First-principles data

| Formula | Symmetry | Case | measured | Theory | Result |
|---|---|---|---|---|---|
| Ta5VAu2 | P-4m2 | - | - | rMS-RPBEl | density of states within about 0.4 eV of the Fermi energy 0.963 states/eV per atom; spin polarisation in the vicinity of the Fermi level 12.92 %; maximum site-projected spin moment 1.399 Bohr magnetons |
| CdBr2 | - | two-dimensional (2D) nanosheet, 2L, parallel orientation, Br eclipsing Br | - | HSE06@PBE | calculated VBM–CBM gap 4.2 eV |
| wolframite-type ScNbO4 | P2/c | - | band gap 4.8 eV (monoclinic wolframite-type, powder, UV-vis diffuse reflectance) | DFT-HSE06 | calculated VBM–CBM gap 5.2 eV |
| delta-WN | - | - | - | MGGAC | density of states within about 0.4 eV of the Fermi energy 0.519 states/eV per atom |